Relaxed structures from a DFT study of Au on Ge's site in GeSe2 (I-42d)

They can include metastable forms and reference structures, such as a clean host or a free molecule. Learned potentials proposed many of the starting structures, and made any amorphous part.

A periodic cell (AuGe15Se32, charge -1), relaxed in r2SCAN+rVV10:
48
Lattice="-11.5864 0 0 0 -11.5864 0 -5.7932 -5.7932 9.6418" pbc="T T T"
Ge -5.792 -11.574 0.06
Ge -11.564 -5.794 0.09
Ge -5.807 -5.817 0.096
Se -1.421 -7.324 1.219
Se -10.125 -4.242 1.185
Se -0.902 -0.804 1.239
Se -10.693 -10.781 1.257
Se -4.369 -10.129 1.301
Se -7.249 -7.264 1.302
Se -4.368 -4.363 1.29
Se -7.229 -1.455 1.261
Ge -11.707 -8.94 2.428
Ge -11.456 -2.641 2.387
Ge -5.834 -8.74 2.529
Ge -5.77 -2.852 2.49
Se -13.04 -4.096 3.342
Se -10.105 -7.507 3.39
Se -4.318 -12.935 3.608
Se -9.945 -12.974 3.701
Se -13.21 -10.178 3.745
Se -7.261 -10.245 3.678
Se -4.444 -7.255 3.75
Se -7.14 -4.325 3.741
Ge -14.43 -14.388 4.771
Ge -8.727 -8.788 4.84
Ge -14.494 -8.618 4.945
Ge -8.704 -2.965 4.902
Se -12.847 -7.113 5.732
Se -10.318 -4.477 5.719
Se -12.97 -13.01 6.045
Se -4.159 -4.33 6.025
Se -7.303 -13.048 6.112
Se -10.19 -10.175 6.103
Se -4.309 -10.157 6.135
Se -7.408 -7.229 6.059
Ge -14.211 -5.785 7.15
Ge -8.94 -5.759 7.184
Ge -14.445 -11.619 7.286
Ge -8.724 -11.589 7.322
Au -5.793 -5.707 8.055
Se -15.531 -7.284 8.277
Se -7.701 -15.814 8.368
Se -12.931 -15.87 8.474
Se -15.914 -13.037 8.514
Se -10.131 -13.046 8.549
Se -13.03 -10.17 8.515
Se -7.236 -10.159 8.52
Se -10.226 -7.276 8.492

A periodic cell (AuGe15Se32, charge -3), relaxed in r2SCAN+rVV10:
48
Lattice="-11.5864 0 0 0 -11.5864 0 -5.7932 -5.7932 9.6418" pbc="T T T"
Ge -5.794 -5.79 0.028
Ge -0.045 -5.815 0.007
Ge -5.771 -11.546 0.051
Se -1.645 -1.509 1.105
Se -10.095 -10.1 1.173
Se -7.228 -7.267 1.211
Se -10.283 -4.316 1.212
Se -4.346 -4.312 1.189
Se -4.329 -10.139 1.321
Se -1.409 -7.262 1.259
Se -7.2 -1.429 1.266
Ge -11.406 -8.736 2.345
Ge -11.867 -2.82 2.289
Ge -5.791 -8.68 2.478
Ge -5.771 -2.884 2.461
Se -10.219 -13.036 3.415
Se -13.008 -10.09 3.551
Se -7.265 -4.33 3.605
Se -7.229 -10.067 3.729
Se -10.162 -7.182 3.691
Se -4.348 -7.23 3.675
Se -13.056 -4.373 3.696
Se -4.378 -13.098 3.778
Ge -8.823 -2.861 4.687
Ge -14.402 -8.68 4.806
Ge -8.688 -8.572 4.882
Ge -14.501 -2.996 4.926
Se -10.252 -4.345 5.83
Se -7.367 -12.986 5.885
Se -12.939 -7.206 5.91
Se -13.044 -13.042 6.048
Se -10.163 -10.089 6.024
Se -4.296 -10.143 5.982
Se -7.293 -7.186 6.219
Se -4.309 -4.393 6.249
Ge -14.501 -11.601 7.232
Ge -8.737 -11.573 7.187
Ge -8.772 -5.583 7.234
Ge -14.406 -5.938 7.315
Se -12.983 -15.943 8.442
Se -7.551 -15.683 8.447
Se -15.948 -13.037 8.44
Se -7.258 -10.173 8.39
Se -10.176 -7.146 8.407
Se -10.14 -13.025 8.455
Se -13.071 -10.162 8.483
Se -15.595 -7.414 8.579
Au -5.846 -5.81 8.839

A periodic cell (AuGe15Se32, charge -3), relaxed in r2SCAN+rVV10 with forces of up to 0.14 eV/Å left:
48
Lattice="-11.5864 0 0 0 -11.5864 0 -5.7932 -5.7932 9.6418" pbc="T T T"
Ge -5.769 -11.599 0.027
Ge -5.791 -5.77 0.029
Se -9.96 -9.949 1.074
Se -1.55 -1.394 1.148
Se -7.251 -7.267 1.158
Se -1.352 -7.202 1.23
Se -10.232 -4.269 1.236
Se -4.34 -4.313 1.215
Se -4.354 -10.16 1.285
Se -7.206 -1.448 1.268
Ge -11.351 -8.696 2.29
Ge -11.822 -2.78 2.313
Ge -5.813 -8.685 2.428
Ge -5.77 -2.884 2.474
Se -12.973 -10.092 3.428
Se -10.174 -13.022 3.463
Se -4.33 -7.243 3.584
Se -7.257 -4.303 3.648
Se -7.22 -10.066 3.727
Se -10.146 -7.167 3.708
Se -13.035 -4.343 3.67
Se -4.37 -13.082 3.762
Ge -14.356 -8.679 4.702
Ge -8.8 -14.43 4.757
Ge -8.668 -8.565 4.879
Ge -14.506 -2.991 4.925
Se -12.924 -7.181 5.818
Se -7.312 -12.98 5.932
Se -4.248 -10.113 5.895
Se -10.245 -4.334 5.879
Se -13.034 -13.03 6.031
Se -10.135 -10.08 6.028
Se -7.264 -7.171 6.194
Se -4.299 -4.398 6.287
Ge -14.459 -11.539 7.186
Ge -8.702 -11.549 7.203
Ge -8.748 -5.596 7.25
Ge -14.395 -5.985 7.279
Se -12.966 -15.995 8.405
Se -15.913 -12.955 8.403
Se -7.237 -10.114 8.389
Se -10.146 -7.183 8.396
Se -7.526 -15.697 8.463
Se -10.1 -12.987 8.48
Se -13.025 -10.121 8.456
Se -15.57 -7.466 8.545
Au -5.764 -5.79 8.903
Ge -17.374 -11.531 9.635

A periodic cell (AuGe15Se32, charge +1), relaxed in r2SCAN+rVV10 with forces of up to 0.15 eV/Å left:
48
Lattice="-11.5864 0 0 0 -11.5864 0 -5.7932 -5.7932 9.6418" pbc="T T T"
Ge -5.839 -0.029 0.019
Ge -5.76 -5.829 0.191
Ge -11.622 -5.716 0.165
Se -10.682 -10.855 1.14
Se -4.4 -10.13 1.164
Se -1.437 -7.375 1.152
Se -0.892 -0.854 1.178
Se -7.269 -7.278 1.315
Se -10.149 -4.278 1.343
Se -7.293 -1.407 1.282
Se -4.395 -4.286 1.362
Ge -11.693 -9.011 2.287
Ge -5.815 -8.756 2.478
Ge -5.863 -2.817 2.536
Ge -11.461 -2.599 2.475
Se -10.089 -7.638 3.317
Se -13.052 -4.02 3.464
Se -13.269 -10.24 3.597
Se -4.415 -7.163 3.583
Se -4.387 -12.885 3.656
Se -9.962 -12.898 3.762
Se -7.064 -10.295 3.793
Se -7.224 -4.281 3.791
Ge -14.322 -8.433 4.619
Ge -2.926 -14.33 4.823
Ge -8.722 -8.917 4.782
Ge -8.736 -14.467 4.984
Se -12.702 -7.013 5.544
Se -7.515 -7.169 5.834
Se -10.36 -4.301 5.935
Se -4.246 -4.375 5.976
Se -13.091 -12.874 6.082
Se -10.184 -10.185 6.125
Se -7.292 -13.052 6.237
Se -4.133 -9.528 6.43
Ge -14.219 -5.849 6.921
Ge -8.936 -5.737 7.158
Ge -8.72 -11.56 7.389
Ge -14.409 -11.488 7.461
Au -5.745 -6.405 7.89
Se -15.356 -7.765 8.091
Se -7.311 -16.103 8.241
Se -10.257 -7.27 8.421
Se -13.239 -16.045 8.528
Se -15.983 -12.894 8.481
Se -10.124 -13.029 8.594
Se -12.903 -10.106 8.616
Se -7.281 -10.075 8.596

A periodic cell (AuGe15Se32, charge -3), relaxed in r2SCAN+rVV10 with forces of up to 0.10 eV/Å left:
48
Lattice="-11.5864 0 0 0 -11.5864 0 -5.7932 -5.7932 9.6418" pbc="T T T"
Ge -11.586 -5.794 0.027
Ge -5.769 -0.002 0.005
Se -9.965 -9.943 1.125
Se -7.24 -7.28 1.165
Se -10.255 -4.272 1.233
Se -4.346 -4.325 1.179
Se -7.203 -1.454 1.233
Se -1.659 -1.481 1.198
Se -4.356 -10.166 1.28
Se -1.363 -7.222 1.3
Ge -11.837 -2.815 2.344
Ge -11.371 -8.709 2.368
Ge -5.8 -8.685 2.433
Ge -5.787 -2.917 2.442
Se -10.189 -13.028 3.449
Se -12.979 -10.131 3.48
Se -4.312 -7.255 3.593
Se -7.28 -4.343 3.6
Se -7.218 -10.072 3.723
Se -13.033 -4.374 3.721
Se -4.392 -13.126 3.764
Se -10.144 -7.179 3.767
Ge -14.377 -8.714 4.732
Ge -8.793 -2.859 4.721
Ge -8.655 -8.585 4.915
Ge -14.509 -3.003 4.935
Se -7.315 -12.974 5.883
Se -4.281 -10.154 5.914
Se -12.957 -7.213 5.852
Se -10.205 -4.339 5.892
Se -13.043 -13.061 6.057
Se -10.128 -10.094 6.06
Se -7.243 -7.202 6.202
Se -4.325 -4.401 6.224
Ge -14.486 -11.578 7.208
Ge -8.702 -11.593 7.208
Ge -14.459 -5.999 7.279
Ge -8.668 -5.561 7.256
Se -13.005 -16.018 8.388
Se -7.388 -15.688 8.414
Se -15.915 -13.01 8.443
Se -7.22 -10.179 8.394
Se -10.103 -7.139 8.385
Se -10.084 -13.044 8.486
Se -13.055 -10.142 8.455
Se -15.652 -7.476 8.521
Au -5.779 -5.839 9.384
Ge -11.584 -11.594 9.637

A periodic cell (AuGe15Se32, atomic moments summing to 0.7 μB), relaxed in r2SCAN+rVV10 with forces of up to 0.14 eV/Å left:
48
Lattice="-11.5864 0 0 0 -11.5864 0 -5.7932 -5.7932 9.6418" pbc="T T T"
Ge -5.799 -11.586 0.044
Ge -11.602 -5.75 0.104
Ge -5.787 -5.807 0.137
Se -10.69 -10.8 1.203
Se -4.367 -10.131 1.244
Se -1.447 -7.332 1.173
Se -0.896 -0.819 1.203
Se -7.249 -7.276 1.292
Se -10.151 -4.253 1.253
Se -4.375 -4.326 1.336
Se -7.238 -1.422 1.286
Ge -11.72 -8.957 2.342
Ge -11.471 -2.617 2.429
Ge -5.816 -8.742 2.501
Ge -5.808 -2.839 2.531
Se -10.113 -7.561 3.335
Se -13.053 -4.058 3.404
Se -9.956 -12.94 3.724
Se -4.356 -12.909 3.657
Se -7.187 -10.274 3.694
Se -13.227 -10.209 3.667
Se -4.418 -7.221 3.677
Se -7.183 -4.313 3.768
Ge -14.465 -14.356 4.809
Ge -8.747 -8.861 4.775
Ge -14.409 -8.552 4.812
Ge -8.723 -14.513 4.938
Se -12.779 -7.052 5.633
Se -10.351 -4.379 5.833
Se -7.484 -7.211 5.914
Se -4.185 -4.353 6.018
Se -13.019 -12.95 6.075
Se -10.204 -10.177 6.091
Se -7.307 -13.047 6.169
Se -4.232 -9.894 6.253
Ge -14.192 -5.807 7.061
Ge -8.95 -5.764 7.155
Ge -8.732 -11.562 7.337
Ge -14.438 -11.541 7.349
Au -5.758 -6.137 7.949
Se -15.38 -7.497 8.235
Se -7.464 -15.984 8.26
Se -13.063 -15.924 8.52
Se -15.939 -12.961 8.501
Se -7.26 -10.104 8.531
Se -10.235 -7.279 8.466
Se -10.13 -13.021 8.562
Se -12.975 -10.131 8.558

A periodic cell (AuGe31Se64, charge -1), relaxed in r2SCAN+rVV10:
96
Lattice="0 -11.5864 -9.6418 -11.5864 0 -9.6418 11.5864 0 -9.6418" pbc="T T T"
Se -1.367 -10.138 -25.52
Ge -2.817 -8.769 -24.233
Se -4.264 -10.175 -22.984
Se 1.444 -10.109 -22.978
Se -1.421 -7.298 -23.007
Ge -2.87 -5.882 -21.777
Ge 2.855 -11.55 -21.742
Ge 2.921 -5.806 -21.665
Ge 8.649 -11.471 -21.538
Se -4.375 -7.269 -20.579
Se -7.11 -10.164 -20.536
Se -1.429 -10.154 -20.533
Se 4.269 -10.134 -20.471
Se 1.468 -7.291 -20.523
Se -1.449 -4.464 -20.533
Ge -5.695 -11.568 -19.271
Ge 0 -11.583 -19.295
Ge 0.002 -5.884 -19.304
Ge 5.795 -5.791 -19.21
Se -10.024 -9.836 -18.415
Se -1.554 -1.742 -18.418
Se 1.424 -10.154 -18.056
Se -4.284 -10.099 -18.063
Se -1.46 -7.319 -18.104
Se -7.213 -7.223 -18.137
Se -4.371 -4.354 -18.136
Se 7.117 -10.149 -18.038
Se 4.315 -7.213 -18.012
Se 1.413 -4.476 -18.042
Ge -0.101 -2.93 -17.037
Ge -5.769 -8.652 -16.909
Ge -0.039 -8.736 -16.842
Ge 5.699 -8.716 -16.807
Se 1.37 -1.438 -15.876
Se -7.229 -10.086 -15.714
Se 7.237 -7.309 -15.672
Se -10.125 -7.213 -15.689
Se -4.33 -7.225 -15.679
Se -7.259 -4.355 -15.679
Se -1.461 -4.368 -15.697
Se 4.349 -4.272 -15.674
Se -4.355 -1.493 -15.709
Se 4.277 -10.162 -15.578
Se -1.474 -10.146 -15.6
Se 1.398 -7.327 -15.594
Ge 2.82 -2.812 -14.591
Ge -8.676 -8.649 -14.503
Ge -2.906 -2.931 -14.505
Ge -2.929 -8.678 -14.428
Ge -8.659 -2.9 -14.428
Ge 2.808 -8.77 -14.343
Se 1.426 -4.279 -13.358
Se 4.272 -7.238 -13.273
Se 7.315 -4.34 -13.275
Se -1.442 -1.467 -13.341
Se 4.267 -1.402 -13.346
Se -4.374 -10.119 -13.244
Se -7.23 -7.246 -13.245
Se -1.485 -7.229 -13.227
Se -10.099 -4.347 -13.221
Se -4.354 -4.332 -13.243
Se -7.214 -1.46 -13.244
Se 1.442 -10.222 -13.052
Ge 2.871 -5.701 -12.128
Ge -2.852 -0.029 -12.1
Ge -2.92 -5.775 -12.024
Ge -8.644 -0.104 -11.894
Se 1.447 -7.119 -10.891
Se -1.471 -4.291 -10.875
Se 4.372 -4.31 -10.932
Se 1.429 -1.423 -10.894
Se 7.113 -1.41 -10.895
Se -4.344 -7.22 -10.787
Se -7.242 -4.362 -10.785
Se -4.268 -1.446 -10.834
Se -1.752 -10.014 -10.513
Se -9.83 -1.561 -10.513
Au 0.003 -11.58 -9.655
Ge 5.795 -5.789 -9.733
Ge 0 -5.698 -9.661
Ge 5.699 -0.012 -9.626
Se 1.459 -4.26 -8.463
Se -1.411 -7.104 -8.398
Se -4.313 -4.365 -8.373
Se 4.288 -1.479 -8.413
Se -7.114 -1.428 -8.395
Se -1.424 -1.424 -8.412
Ge 0.108 -8.648 -7.395
Ge 5.771 -2.929 -7.262
Ge -5.698 -2.865 -7.167
Ge 0.038 -2.845 -7.199
Se -1.406 -4.253 -5.958
Se 1.47 -1.432 -5.956
Se -4.278 -1.416 -5.939
Ge -2.808 -2.807 -4.702
Se -1.44 -1.353 -3.417

A periodic cell (AuGe31Se64, charge +1), relaxed in r2SCAN+rVV10:
96
Lattice="0 -11.5864 -9.6418 -11.5864 0 -9.6418 11.5864 0 -9.6418" pbc="T T T"
Se -1.428 -10.159 -25.323
Ge -2.907 -8.764 -24.123
Ge 2.868 -8.669 -24.093
Se -4.334 -10.281 -22.97
Se 1.432 -10.104 -22.872
Se -1.476 -7.3 -22.931
Ge 2.87 -11.565 -21.681
Se -4.331 -7.307 -20.593
Se -1.434 -4.372 -20.6
Se -7.175 -10.189 -20.531
Se -1.46 -10.163 -20.481
Se 4.3 -10.127 -20.455
Se 1.455 -7.195 -20.481
Ge -5.759 -11.582 -19.25
Ge 5.811 -11.56 -19.329
Ge -0.044 -5.783 -19.311
Ge -0.005 -11.575 -19.244
Ge 5.752 -5.792 -19.204
Se -4.258 -4.465 -18.281
Se -10.171 -10.149 -18.097
Se 1.41 -10.083 -18.07
Se 7.222 -10.122 -18.077
Se -7.246 -7.305 -18.141
Se -1.474 -7.21 -18.078
Se 1.235 -4.149 -18.138
Se -4.33 -10.134 -18.041
Se 4.308 -7.243 -18.025
Se -2.018 -1.682 -17.661
Ge -5.81 -8.704 -16.879
Ge -0.04 -8.66 -16.854
Ge 5.756 -8.708 -16.856
Ge 5.761 -2.888 -16.807
Ge -0.242 -3.035 -16.668
Se -3.752 -1.635 -16.019
Se -7.31 -10.127 -15.695
Se 4.291 -10.136 -15.681
Se -10.145 -7.256 -15.692
Se -4.387 -7.25 -15.66
Se -7.01 -4.372 -15.743
Se 4.259 -4.315 -15.658
Se 1.273 -1.502 -15.662
Se -1.475 -10.1 -15.641
Se 7.222 -7.301 -15.64
Se 1.393 -7.24 -15.614
Se -1.351 -4.639 -15.351
Ge -8.515 -2.914 -14.589
Ge 2.854 -8.711 -14.458
Ge 2.808 -2.879 -14.454
Ge -2.955 -8.692 -14.43
Ge -2.706 -3.099 -14.243
Se -6.988 -1.481 -13.5
Se 1.54 -10.285 -13.253
Se 4.303 -7.261 -13.276
Se -7.256 -7.22 -13.257
Se -10.01 -4.256 -13.309
Se 7.258 -4.329 -13.298
Se 4.272 -1.416 -13.3
Se -4.366 -10.143 -13.225
Se -1.527 -7.27 -13.177
Se 1.436 -4.33 -13.183
Se -4.38 -4.303 -13.13
Se -1.39 -1.482 -13.149
Ge -8.449 -0.119 -12.189
Ge 2.878 -5.819 -12.05
Ge 8.676 -5.818 -12.126
Ge -2.869 -11.52 -11.98
Ge -8.673 -5.764 -12.037
Ge -2.907 -0.043 -12.002
Ge -2.943 -5.825 -11.947
Se 1.423 -7.261 -10.858
Se 4.364 -4.403 -10.876
Se 7.18 -1.429 -10.934
Se -4.416 -7.251 -10.781
Se -1.49 -4.379 -10.768
Se -7.258 -4.337 -10.777
Se -9.695 -1.635 -10.848
Se -4.317 -1.482 -10.756
Se 1.469 -1.421 -10.785
Se -1.629 -10.117 -10.565
Au 0.338 -11.533 -10.207
Ge 5.791 -5.901 -9.735
Ge -0.001 -5.828 -9.618
Se 1.451 -4.354 -8.463
Se -1.463 -7.217 -8.384
Se -4.391 -4.347 -8.363
Se -7.236 -1.383 -8.359
Se -1.417 -1.441 -8.379
Se 4.442 -1.442 -8.402
Ge 5.93 -2.994 -7.454
Ge -0.009 -8.715 -7.264
Ge 0.035 -2.914 -7.223
Se 1.562 -1.49 -6.092
Se -1.418 -4.305 -5.974
Se -4.366 -1.44 -5.981
Ge -2.867 -2.844 -4.789
Se -1.434 -1.381 -3.579

A periodic cell (AuGe31Se64, charge +3), relaxed in r2SCAN+rVV10:
96
Lattice="0 -11.5864 -9.6418 -11.5864 0 -9.6418 11.5864 0 -9.6418" pbc="T T T"
Ge -0.237 -8.952 -26.437
Se -1.679 -10.192 -25.054
Ge 2.763 -8.663 -24.095
Se -4.446 -10.121 -22.763
Se -1.516 -7.184 -22.804
Se 1.443 -10.078 -22.746
Ge 2.937 -11.569 -21.638
Se 4.388 -10.097 -20.468
Se 1.358 -7.031 -20.499
Se -1.536 -10.17 -20.433
Se -4.341 -7.191 -20.433
Se -1.474 -4.201 -20.42
Se -7.502 -10.274 -20.314
Ge -0.021 -11.583 -19.284
Ge 5.763 -5.789 -19.282
Ge 5.84 -11.499 -19.24
Ge -5.814 -5.791 -19.235
Ge -0.033 -5.61 -19.18
Se -4.463 -10.15 -18.106
Se 1.404 -10.054 -18.139
Se 4.316 -7.204 -18.087
Se -1.468 -7.142 -18.082
Se -10.793 -10.802 -18.046
Se 7.264 -10.087 -17.987
Se -7.293 -7.209 -18.041
Se -4.346 -4.359 -18.043
Se 1.496 -4.198 -18.046
Se -0.918 -0.883 -17.988
Ge -5.906 -8.72 -16.895
Ge -0.046 -8.637 -16.914
Ge 5.812 -8.583 -16.859
Ge 5.738 -2.994 -16.856
Ge 0.174 -2.68 -16.756
Se -1.49 -10.223 -15.866
Se 4.273 -10.016 -15.793
Se -10.292 -7.429 -15.832
Se -1.349 -4.206 -15.787
Se -7.398 -10.11 -15.675
Se -4.38 -7.3 -15.709
Se -7.266 -4.275 -15.71
Se -4.229 -1.476 -15.675
Se 7.183 -7.155 -15.567
Se 4.366 -4.425 -15.564
Se 1.245 -7.198 -15.537
Se 1.621 -1.414 -15.402
Ge -3.085 -8.968 -14.672
Ge 2.865 -8.613 -14.517
Ge 8.689 -2.955 -14.5
Ge -2.82 -2.935 -14.446
Ge 8.554 -8.611 -14.301
Ge 2.999 -2.974 -14.293
Se -4.691 -10.283 -13.588
Se -6.93 -1.298 -13.588
Se -7.5 -6.915 -13.454
Se 1.535 -10.28 -13.41
Se -4.166 -4.653 -13.435
Se 4.323 -7.302 -13.203
Se 1.483 -4.403 -13.152
Se 7.233 -4.277 -13.191
Se -1.491 -1.515 -13.108
Se 4.411 -1.462 -13.118
Se -1.537 -8.019 -12.897
Se -10.112 -3.53 -12.883
Ge -3.175 -11.523 -12.312
Ge 2.883 -5.892 -11.959
Ge 8.668 -5.7 -11.959
Ge -2.976 -0.021 -11.998
Ge -2.904 -5.984 -11.929
Ge -8.746 -5.589 -11.932
Au 0.009 -11.513 -11.21
Se -1.82 -9.759 -11.204
Se -9.831 -1.773 -11.194
Se -4.512 -7.332 -10.876
Se -1.409 -4.55 -10.854
Se -7.145 -4.244 -10.867
Se 1.42 -7.379 -10.788
Se 4.297 -4.392 -10.79
Se -4.445 -1.483 -10.837
Se 1.49 -1.41 -10.79
Se 7.466 -1.304 -10.67
Ge -5.883 -0.082 -9.594
Ge -0.015 -5.974 -9.537
Se -4.364 -4.379 -8.451
Se -1.445 -1.525 -8.494
Se 4.412 -1.415 -8.456
Se -1.547 -7.395 -8.411
Se 1.424 -4.44 -8.446
Se -7.31 -1.488 -8.333
Ge 0.005 -2.943 -7.274
Ge 5.85 -2.853 -7.249
Se -4.302 -1.564 -6.154
Se 1.453 -1.355 -6.238
Se -1.289 -4.373 -5.891
Ge 3.034 -2.605 -5.02
Se -1.565 -1.296 -3.745
Ge 3.142 -0.05 -2.678

A periodic cell (AuGe31Se64, charge -2, atomic moments summing to 0.7 μB), relaxed in r2SCAN+rVV10:
96
Lattice="0 -11.5864 -9.6418 -11.5864 0 -9.6418 11.5864 0 -9.6418" pbc="T T T"
Se -1.401 -10.127 -25.44
Ge -2.836 -8.743 -24.175
Se -4.308 -10.139 -22.933
Se 1.451 -10.118 -22.917
Se -1.447 -7.265 -22.94
Ge 2.882 -11.568 -21.717
Ge -2.887 -5.827 -21.727
Se -7.183 -10.188 -20.552
Se -1.458 -10.159 -20.5
Se 4.303 -10.144 -20.467
Se -4.372 -7.24 -20.533
Se 1.444 -7.219 -20.512
Se -1.467 -4.381 -20.505
Ge -5.786 -11.582 -19.271
Ge 5.775 -11.581 -19.281
Ge -0.003 -5.796 -19.284
Ge 5.79 -5.787 -19.263
Se -10.001 -9.909 -18.23
Se -4.352 -4.327 -18.151
Se -1.59 -1.656 -18.229
Se -4.357 -10.13 -18.057
Se 1.427 -10.138 -18.079
Se 7.201 -10.124 -18.064
Se -7.257 -7.253 -18.143
Se -1.444 -7.272 -18.107
Se 4.338 -7.218 -18.047
Se 1.392 -4.393 -18.015
Ge -11.45 -8.684 -16.959
Ge -0.15 -2.889 -16.957
Ge -5.816 -8.666 -16.897
Ge -0.018 -8.698 -16.865
Ge 5.754 -8.699 -16.848
Se 1.389 -1.452 -15.792
Se -7.259 -10.077 -15.661
Se -1.465 -10.119 -15.653
Se 7.237 -7.285 -15.652
Se -4.344 -7.224 -15.727
Se -7.263 -4.354 -15.731
Se 4.339 -4.296 -15.653
Se -4.351 -1.498 -15.669
Se 4.317 -10.136 -15.631
Se 1.437 -7.297 -15.631
Se -10.189 -7.198 -15.563
Se -1.418 -4.378 -15.571
Ge -2.948 -8.681 -14.476
Ge -8.648 -2.894 -14.471
Ge -2.907 -2.94 -14.459
Ge 2.825 -2.84 -14.535
Ge 2.836 -8.762 -14.385
Ge -8.697 -8.632 -14.448
Se -4.4 -10.163 -13.369
Se -7.19 -1.413 -13.372
Se -1.497 -7.238 -13.277
Se 4.295 -7.244 -13.277
Se -10.101 -4.33 -13.264
Se 1.432 -4.319 -13.305
Se 7.284 -4.335 -13.268
Se -1.47 -1.456 -13.282
Se 4.294 -1.439 -13.297
Se -7.229 -7.24 -13.202
Se -4.371 -4.329 -13.205
Se 1.45 -10.202 -13.127
Ge 2.869 -5.762 -12.095
Ge -2.9 -0.015 -12.071
Ge -2.915 -11.433 -11.983
Ge -8.676 -5.768 -12.036
Ge -2.923 -5.804 -12.044
Ge -8.671 -0.145 -11.982
Se 1.447 -7.203 -10.875
Se -1.458 -4.355 -10.875
Se 4.348 -4.346 -10.893
Se 1.438 -1.425 -10.866
Se 7.177 -1.385 -10.917
Se -4.331 -7.244 -10.791
Se -7.269 -4.329 -10.78
Se -4.32 -1.437 -10.817
Se -1.695 -9.977 -10.704
Se -9.885 -1.601 -10.699
Au 0.005 -11.58 -9.728
Ge -0.01 -5.781 -9.652
Ge 5.781 -5.792 -9.674
Ge -0.007 0 -9.645
Se 1.434 -4.306 -8.476
Se -1.406 -7.178 -8.376
Se -4.345 -4.357 -8.404
Se -7.207 -1.45 -8.405
Se -1.441 -1.444 -8.43
Se 4.344 -1.446 -8.427
Ge 5.795 -2.915 -7.261
Ge -5.758 -2.881 -7.197
Ge 0.008 -2.888 -7.225
Se -1.447 -4.288 -5.988
Se 1.449 -1.464 -6.008
Se -4.324 -1.444 -5.976
Ge -2.84 -2.822 -4.738
Se -1.452 -1.38 -3.483

A periodic cell (AuGe31Se64, atomic moments summing to 0.7 μB), relaxed in r2SCAN+rVV10:
96
Lattice="0 -11.5864 -9.6418 -11.5864 0 -9.6418 11.5864 0 -9.6418" pbc="T T T"
Se -1.391 -10.135 -25.434
Ge -2.843 -8.739 -24.17
Se -4.296 -10.168 -22.957
Se -1.429 -7.272 -22.953
Se 1.439 -10.116 -22.934
Ge 2.873 -11.567 -21.728
Ge 8.637 -11.493 -21.646
Se -7.18 -10.161 -20.514
Se -1.443 -10.161 -20.512
Se 4.313 -10.145 -20.494
Se 1.469 -7.254 -20.512
Se -4.359 -7.24 -20.549
Se -1.425 -4.403 -20.534
Ge -5.742 -11.578 -19.277
Ge 0.007 -5.837 -19.303
Ge 5.797 -5.791 -19.245
Se -10.067 -9.973 -18.287
Se -1.509 -1.601 -18.29
Se -4.32 -10.11 -18.082
Se 1.437 -10.142 -18.08
Se -1.448 -7.273 -18.104
Se -7.243 -7.237 -18.134
Se -4.353 -4.351 -18.144
Se 1.438 -4.41 -18.074
Se 7.172 -10.158 -18.034
Se 4.333 -7.227 -18.048
Ge -0.052 -2.913 -16.987
Ge -5.798 -8.671 -16.915
Ge -0.018 -8.711 -16.873
Ge 5.742 -8.699 -16.836
Se 1.396 -1.445 -15.793
Se -7.276 -10.093 -15.719
Se -1.467 -10.132 -15.656
Se 7.248 -7.289 -15.667
Se -10.139 -7.229 -15.687
Se -4.357 -7.234 -15.7
Se -7.238 -4.347 -15.701
Se -1.454 -4.35 -15.703
Se 4.338 -4.298 -15.67
Se -4.319 -1.486 -15.725
Se 4.31 -10.148 -15.624
Se 1.413 -7.301 -15.619
Ge -8.699 -8.658 -14.473
Ge -2.935 -8.689 -14.478
Ge -8.651 -2.892 -14.47
Ge -2.89 -2.92 -14.484
Ge 2.845 -2.847 -14.532
Ge 2.838 -8.751 -14.401
Se -4.399 -10.126 -13.305
Se 4.295 -7.261 -13.268
Se -7.24 -7.229 -13.26
Se -4.346 -4.345 -13.262
Se 1.429 -4.315 -13.319
Se 7.294 -4.323 -13.261
Se -7.181 -1.454 -13.304
Se -1.438 -1.467 -13.297
Se 4.298 -1.417 -13.32
Se 1.446 -10.227 -13.155
Se -1.484 -7.273 -13.238
Se -10.104 -4.3 -13.224
Ge 2.873 -5.759 -12.111
Ge 8.709 -5.832 -12.104
Ge -2.871 -0.022 -12.085
Ge -8.676 -5.786 -12.041
Ge -2.914 -5.796 -12.048
Ge -8.628 -0.086 -12.003
Se 1.413 -7.184 -10.906
Se -1.472 -4.333 -10.871
Se 4.342 -4.344 -10.908
Se 1.443 -1.429 -10.875
Se 7.185 -1.419 -10.879
Se -4.355 -7.231 -10.825
Se -7.231 -4.353 -10.818
Se -4.314 -1.441 -10.85
Se -1.758 -10.016 -10.608
Se -9.819 -1.552 -10.598
Au 0.004 -11.576 -9.854
Ge 5.783 -5.792 -9.704
Ge -0.007 -5.748 -9.664
Ge 0.002 -0.002 -9.648
Ge 5.746 -0.004 -9.639
Se 1.449 -4.314 -8.466
Se -1.437 -7.171 -8.428
Se -4.327 -4.357 -8.406
Se 4.322 -1.471 -8.445
Se -7.165 -1.42 -8.381
Se -1.434 -1.445 -8.433
Ge 0.057 -8.664 -7.341
Ge 5.795 -2.916 -7.277
Ge -5.736 -2.889 -7.192
Ge 0.021 -2.879 -7.231
Se -1.41 -4.287 -5.976
Se 1.463 -1.456 -6.009
Se -4.304 -1.442 -5.977
Ge -2.831 -2.837 -4.753
Se -1.44 -1.356 -3.513
